[r2SCAN+U] β-nickel pyroarsenate (No. 12): maximum sphere-projected spin moment = 1.73 Bohr magnetons
[r2SCAN] Mg4PtCu (No. 97): g(E_F) = 0.36 per eV per atom
[r2SCAN] La2Pd2Ge3 (No. 63): free-carrier plasma frequency = 2.26 eV, root mean square (RMS) electron velocity on the Fermi surface = 3.02 ×10⁵ m/s, ρ·λ = 32.9 ×10⁻¹⁶ Ω m², smallest intraband plasma frequency = 1.73 eV, ω_p,max = 2.74 eV, ρλ along the most favorable axis = 24.4 ×10⁻¹⁶ Ω m²
[r2SCAN] Ba2Pt6SiP (R-3m): DOS at E_F with SOC = 0.39 per eV per atom
[r2SCAN] IrPd3In4 (P4/mmm): bandwidth of hyperbolic dispersion = 0.00 eV, mean ε2 over 800–2500 nm (interband only, no Drude term) = 19
[r2SCAN+rVV10] CoPtSb6 (C2/m): maximum ρλ over the transport axes = 34.2 ×10⁻¹⁶ Ω m², spin polarization of the current = 74 %
[r2SCAN] Fe2Pd9Au (No. 123): average net Bader charge per Fe atom = 0.86 e, average net Bader charge per Pd atom = -0.17 e, average net Bader charge per Au atom = -0.20 e
[r2SCAN+U+rVV10] C2H6MnO6S (No. 70): atomic volume = 9.0 Å3/atom [experimental value: volume = 9.26 Å³/atom (291 K, diffraction)]